Ca3SiO (Pnma)
functional: Boltzmann equation in r²SCAN
off-diagonal fraction κOD/κL at 300 K (BTE, r2SCAN): 14.82 %
highest-to-lowest directional ratio of lattice thermal conductivity κl at 300 K obtained by solving the BTE with r2SCAN force constants: 1.07
minimum principal component of κph(300 K) from the BTE at the r²SCAN level: 3.40 W/(m K)
mean fractional phonon linewidth at T = 300 K from r²SCAN Boltzmann transport calculations: 2.52 %
r2SCAN direction-averaged lattice thermal conductivity κL at 300 K: 3.5 W/(m K)

BaIn2Te4 (Cccm)
functional: Boltzmann equation in r²SCAN+rVV10
off-diagonal fraction κOD/κL at 300 K (BTE, r2SCAN): 4.79 %
highest-to-lowest directional ratio of lattice thermal conductivity κl at 300 K obtained by solving the BTE with r2SCAN force constants: 1.74
minimum principal component of κph(300 K) from the BTE at the r²SCAN level: 1.15 W/(m K)
mean fractional phonon linewidth at T = 300 K from r²SCAN Boltzmann transport calculations: 1.68 %
average κL at 300 K (BTE, r2SCAN): 1.46 W/(m K)

AgBO4Zn2 (I-42m)
functional: Boltzmann equation in r²SCAN
off-diagonal fraction κOD/κL at 300 K (BTE, r2SCAN): 3.11 %
highest-to-lowest directional ratio of lattice thermal conductivity κl at 300 K obtained by solving the BTE with r2SCAN force constants: 1.38
minimum principal component of κph(300 K) from the BTE at the r²SCAN level: 5.32 W/(m K)
mean fractional phonon linewidth at T = 300 K from r²SCAN Boltzmann transport calculations: 1.99 %
r2SCAN direction-averaged lattice thermal conductivity κL at 300 K: 6.65 W/(m K)

orthorhombic inverse perovskite Ca3GeO (Pnma)
functional: Boltzmann equation in r²SCAN
off-diagonal fraction κOD/κL at 300 K (BTE, r2SCAN): 15.27 %
maximum-to-minimum directional phonon thermal conductivity ratio at 300 K from the r²SCAN functional: 1.12
r2SCAN phonon thermal conductivity κph in the direction of poorest heat conduction at 300 K: 2.66 W/(m K)
mean fractional phonon linewidth ⟨Γ/ω⟩ at T = 300 K from r²SCAN: 2.3 %
average κL at 300 K (BTE, r2SCAN): 2.85 W/(m K)

y-O7Si2Y2
functional: Boltzmann equation in r²SCAN
off-diagonal fraction κOD/κL at 300 K (BTE, r2SCAN): 4.64 %
highest-to-lowest directional ratio of lattice thermal conductivity κl at 300 K obtained by solving the BTE with r2SCAN force constants: 1.15
minimum principal component of κph(300 K) from the BTE at the r²SCAN level: 6.99 W/(m K)
mean fractional phonon linewidth ⟨Γ/ω⟩ at T = 300 K from r²SCAN: 1.5 %
average κL at 300 K (BTE, r2SCAN): 7.44 W/(m K)
lab value: O7Si2Y2 (C2/m): thermal conductivity = 5.4 W/(m K) (295 K)

Cd2P3SbSn2 (C2)
functional: Boltzmann equation in r²SCAN
off-diagonal fraction κOD/κL at 300 K (BTE, r2SCAN): 0.00 %
highest-to-lowest directional ratio of lattice thermal conductivity κl at 300 K obtained by solving the BTE with r2SCAN force constants: 1.25
minimum principal component of κph(300 K) from the BTE at the r²SCAN level: 7.84 W/(m K)
mean fractional phonon linewidth at T = 300 K from r²SCAN Boltzmann transport calculations: 0.80 %
average κL at 300 K (BTE, r2SCAN): 8.80 W/(m K)

rocksaline MgMoN2
functional: Boltzmann equation in r²SCAN
off-diagonal fraction κOD/κL at 300 K (BTE, r2SCAN): 0.25 %
highest-to-lowest directional ratio of lattice thermal conductivity κl at 300 K obtained by solving the BTE with r2SCAN force constants: 2.20
minimum principal component of κph(300 K) from the BTE at the r²SCAN level: 30.53 W/(m K)
mean fractional phonon linewidth ⟨Γ/ω⟩ at T = 300 K from r²SCAN: 0.4 %
r2SCAN direction-averaged lattice thermal conductivity κL at 300 K: 55.02 W/(m K)

HfO8Sr6 (Fm-3m)
functional: Boltzmann equation in r²SCAN
off-diagonal fraction κOD/κL at 300 K (BTE, r2SCAN): 6.77 %
highest-to-lowest directional ratio of lattice thermal conductivity κl at 300 K obtained by solving the BTE with r2SCAN force constants: 1.00
r2SCAN phonon thermal conductivity κph in the direction of poorest heat conduction at 300 K: 4.84 W/(m K)
mean fractional phonon linewidth at T = 300 K from r²SCAN Boltzmann transport calculations: 2.77 %
average κL at 300 K (BTE, r2SCAN): 4.84 W/(m K)

Ag2SiTe4Zn (I-4)
functional: Boltzmann equation in r²SCAN
off-diagonal fraction κOD/κL at 300 K (BTE, r2SCAN): 6.85 %
highest-to-lowest directional ratio of lattice thermal conductivity κl at 300 K obtained by solving the BTE with r2SCAN force constants: 1.06
minimum principal component of κph(300 K) from the BTE at the r²SCAN level: 1.21 W/(m K)
mean fractional phonon linewidth at T = 300 K from r²SCAN Boltzmann transport calculations: 3.76 %
average κL at 300 K (BTE, r2SCAN): 1.26 W/(m K)

GeHg2Se4 (I-4)
functional: Boltzmann equation in r²SCAN+rVV10
off-diagonal fraction κOD/κL at 300 K (BTE, r2SCAN): 6.63 %
highest-to-lowest directional ratio of lattice thermal conductivity κl at 300 K obtained by solving the BTE with r2SCAN force constants: 1.34
minimum principal component of κph(300 K) from the BTE at the r²SCAN level: 0.88 W/(m K)
mean fractional phonon linewidth at T = 300 K from r²SCAN Boltzmann transport calculations: 3.70 %
average lattice thermal conductivity at 300 K (r2SCAN+rVV10): 1.09 W/(m K)

CsLiZnS2 (I-4m2)
functional: Boltzmann equation in r²SCAN+rVV10
off-diagonal fraction κOD/κL at 300 K (BTE, r2SCAN): 1.67 %
highest-to-lowest directional ratio of lattice thermal conductivity κl at 300 K obtained by solving the BTE with r2SCAN force constants: 1.69
minimum principal component of κph(300 K) from the BTE at the r²SCAN level: 2.39 W/(m K)
mean fractional phonon linewidth at T = 300 K from r²SCAN Boltzmann transport calculations: 1.65 %
average κL at 300 K (BTE, r2SCAN): 3.48 W/(m K)
average lattice thermal conductivity at 300 K for a grain size of 50 nm (r2SCAN+rVV10): 1.9 W/(m K)

AlGeSe3 (P-31m)
functional: Boltzmann equation in r²SCAN+rVV10
off-diagonal fraction κOD/κL at 300 K (BTE, r2SCAN): 2.66 %
highest-to-lowest directional ratio of lattice thermal conductivity κl at 300 K obtained by solving the BTE with r2SCAN force constants: 5.49
minimum principal component of κph(300 K) from the BTE at the r²SCAN level: 1.60 W/(m K)
mean fractional phonon linewidth at T = 300 K from r²SCAN Boltzmann transport calculations: 2.07 %
average lattice thermal conductivity at 300 K (r2SCAN+rVV10): 6.37 W/(m K)

CuIn3P2Te2 (P-4m2)
functional: Boltzmann equation in r²SCAN+rVV10
off-diagonal fraction κOD/κL at 300 K (BTE, r2SCAN): 0.46 %
highest-to-lowest directional ratio of lattice thermal conductivity κl at 300 K obtained by solving the BTE with r2SCAN force constants: 1.58
minimum principal component of κph(300 K) from the BTE at the r²SCAN level: 7.88 W/(m K)
mean fractional phonon linewidth at T = 300 K from r²SCAN Boltzmann transport calculations: 0.80 %
average lattice thermal conductivity at 300 K (r2SCAN+rVV10): 10.93 W/(m K)

Ba5Nb4O15 (P-3m1)
functional: Boltzmann equation in r²SCAN
off-diagonal fraction κOD/κL at 300 K (BTE, r2SCAN): 19.65 %
highest-to-lowest directional ratio of lattice thermal conductivity κl at 300 K obtained by solving the BTE with r2SCAN force constants: 1.44
r2SCAN phonon thermal conductivity κph in the direction of poorest heat conduction at 300 K: 2.04 W/(m K)
mean fractional phonon linewidth at T = 300 K from r²SCAN Boltzmann transport calculations: 2.77 %
average κL at 300 K (BTE, r2SCAN): 2.63 W/(m K)

HgS2Zn (R3m)
functional: Boltzmann equation in r²SCAN
off-diagonal fraction κOD/κL at 300 K (BTE, r2SCAN): 6.08 %
highest-to-lowest directional ratio of lattice thermal conductivity κl at 300 K obtained by solving the BTE with r2SCAN force constants: 1.70
minimum principal component of κph(300 K) from the BTE at the r²SCAN level: 1.15 W/(m K)
mean fractional phonon linewidth at T = 300 K from r²SCAN Boltzmann transport calculations: 4.75 %
average κL at 300 K (BTE, r2SCAN): 1.69 W/(m K)

Rb2SiP2 (Ibam)
functional: Boltzmann equation in r²SCAN+rVV10
off-diagonal fraction κOD/κL at 300 K (BTE, r2SCAN): 4.05 %
highest-to-lowest directional ratio of lattice thermal conductivity κl at 300 K obtained by solving the BTE with r2SCAN force constants: 5.09
minimum principal component of κph(300 K) from the BTE at the r²SCAN level: 0.96 W/(m K)
mean fractional phonon linewidth at T = 300 K from r²SCAN Boltzmann transport calculations: 2.38 %
average lattice thermal conductivity at 300 K (r2SCAN+rVV10): 2.38 W/(m K)